DFT results

ZnBiF6 in R-3 (-2.4% uniaxial strain along [0001]) was studied in GGA-PBEsol, where its volume equals 16 Å³ per atom.

In the lab, GaN (P63mc) at ambient pressure shows a volume of 11.52 Å³/atom (diffraction). zinc blende GaN (at 4.5 GPa) was studied in GGA-PBE, where its volume equals 11 Å³ per atom.

NaLiTa2O6 in R3 was studied in vdW-DF, where its hole eff. mass (directional harmonic avg.) equals 2.721 m_e.

Within HSEsol, SnHfS3 in Pnma (-1% uniaxial strain along [010]) is found to have a computed E_gap of 1.4 eV.

Within DFT-LDA, AlB5Sb6 in P-62m is found to have an electronic density of states near the Fermi level (within about 0.4 eV) of 0.132 states/eV per atom.

Within HSE06 hybrid DFT, SnPb3SSe2Te in Fmmm, No. 69 (remark: doubtful: it includes the strain energy of another functional's geometry) is found to have an E − E(Pmmm ordering) of 9.797 meV per atom.

Within LAK, MnFe3Pt2Pd2 in Pmmm, No. 47 is found to have an electronic density of states near the Fermi level (within about 0.2 eV) of 0.640 states/eV per atom, a spin polarization around the Fermi energy of -52.34 % and a maximum local spin moment of 3.777 Bohr magnetons.

NaNbO2 in P63/mmc, No. 194 was studied in HSE06@PBE, where its computed E_gap equals 2.2 eV.

Within PET-MAD-S 1.6 (machine-learned potential), V2CSi in R-3m, No. 166 is found to have an incompressibility of 177 GPa.

BaNiO3-type BaTiS3 (+0.5% uniaxial strain along [1-100]) was studied in SevenNet-0+D3(BJ) (machine-learned potential), where its E(ε) − E(0) equals 0.107 meV per atom and its uniaxial stress σ (positive in tension) equals 0.305 GPa.

Zr2HfCN2 in I4/mmm, No. 139 was studied in GGA-PBEsol, where its density equals 9.282 g/cc, its avg. NN distance r_NN equals 2.276 Å, its unit-cell parameter a equals 3.231 Å, its c-axis length equals 13.74 Å and its mean distance d_avg of the 6 nearest atoms from the Zr site equals 2.288 Å.

CdHgZnSe3 in P3m1 was studied in Stillinger-Weber (force field), where its lowest optical-branch frequency at the BZ center (negative for an imaginary mode) equals 49.82 cm⁻¹.

Within r2SCAN meta-GGA, Cu2HgSnS4 in I-4 is found to have a volume of 21 Å³ per atom.

Within GGA-PBEsol, NaAgO in F-43m is found to have an energy relative to the I4/mmm phase of 312.1 meV per atom.

In experiments on BaO (NaCl type, Fm-3m) at ambient pressure, the smallest direct gap is 3.98 eV (single crystal, 2 K, direct gap at X point). Within GW (G0W0 from PBE), rock salt BaO in Fm-3m, No. 225 (at 2 GPa) is found to have a computed lowest direct band-gap energy E_dir of 3.207 eV.

LuYO3 in P3m1, No. 156 was studied in GGA-PBE, where its volume equals 13 Å³ per atom.